DFT results

According to GLLB-SC, ZrGe3O8 (C222) has an electron effective mass of 0.42 m₀. According to DFT (PBEsol), IrCo2Pt (C2/m) (+2% biaxial (001) strain at constant perpendicular cell length) has a total magnetic moment per atom of 1.07 μ_B/atom. At the DFT (PBE) level, In3Ga3Al2N8 (Cm) (+1.5% isotropic strain within the (100) plane) shows a cell parameter a of 22.36 angstrom, a cell parameter along the b axis of 3.369 angstrom, a c-axis length of 5.852 angstrom, a crystal density of 5.616 g/cm³, an average nearest-neighbor distance of 1.987 angstrom and a minimum first-shell distance around N of 1.876 angstrom. According to DFT (PBEsol), Mg2CeLa (Fm-3m) has a mean magnitude of the group velocity on the Fermi surface of 1.133 10⁵ m/s and a max. atomic spin moment ms of 0.789 μ_B. At the rev-vdW-DF2 level, Na3HF2 (C2/m) (remark: doubtful) shows a harmonic mean of the directional hole effective masses of 3.046 m₀. According to PET-OMAD-S (machine-learned potential), RhSi (P21/c) (uniaxial strain ε = -3.6% along [001]) has a strain energy Es of 10.99 meV per atom and a uniaxial normal stress (compression negative) of -7.780 GPa. According to PET-OMAD-S (machine-learned potential), B2 ScAl (Pm-3m) (-2.4% biaxial strain in the (001) plane) has a cell volume per atom of 18.5 A^3/atom. As measured, Hg3S2Cl2 (I213) has a volume of 25.60 Å³/atom (diffraction). According to AM05, corderoite (Hg3S2Cl2) (I213) has a cell volume per atom of 26.5 A^3/atom. At the DFT (PBEsol) level, Ge3SiO8 (P2/m) (+0.8% biaxial strain in the (010) plane) shows a harmonic mean of the directional hole effective masses of 1.304 m₀, a strain energy Es of 1.308 meV per atom and a ⟨σ∥⟩ (tension positive) of 3.167 GPa. At the DFT (PBE) level, Sc2YN3 (P-3m1) (remark: without LO-TO splitting) shows a highest Γ-point phonon frequency of 602 cm-1. At the DFT (PBEsol) level, Co2Ni2GeSi3 (Pm) (+2% [001] uniaxial strain, lateral dimensions fixed) shows an average nearest-neighbor distance of 2.283 angstrom, a minimum first-shell distance around Si of 2.248 angstrom and a maximum distance from Si to its first-shell neighbors of 2.679 angstrom. In experiments on unstrained AlF3 (R-3c), the band gap is 11.0 eV (approximate value). According to GW (G0W0@PBEsol), cubic AlF3 (-1% isotropic strain within the (001) plane) has a calculated Eg of 12.41 eV.